MnNi<sub>3</sub>C<sub>3</sub> (space group Pnma, orthorhombic)
functional: GGA-PBE
average volume per atom: 9.6 Å³ per atom

SnGe<sub>2</sub>Te<sub>3</sub> (space group P4/mmm, tetragonal), at a pressure of 2 GPa
functional: PET-OMat-S (machine-learned potential)
average volume per atom: 27.9 Å³ per atom

CuNi<sub>2</sub>O<sub>3</sub> (space group Cmcm, orthorhombic)
functional: GGA-PBE
average volume per atom: 9.5 Å³ per atom

HfSnO4 (space group P-4m2), at 20 GPa
functional: SCAN
average volume per atom: 10.3 Å³ per atom

Pb4SeSTe2 (space group P4/mmm)
functional: WC
average volume per atom: 30.8 Å³ per atom

NiTiSb (space group F-43m)
functional: GGA-PBEsol
average volume per atom: 16.9 Å³ per atom
expt.: volume = 16.92 Å³/atom (diffraction)

LiCuNiO2 (space group Pnma, orthorhombic)
functional: PBE+U
average volume per atom: 10.5 Å³ per atom

CrFeB<sub>8</sub> (space group P2/m, monoclinic), +1.2% isotropic strain within the (001) plane
functional: MACE-MPA-0 (machine-learned potential)
average volume per atom: 7.4 Å³ per atom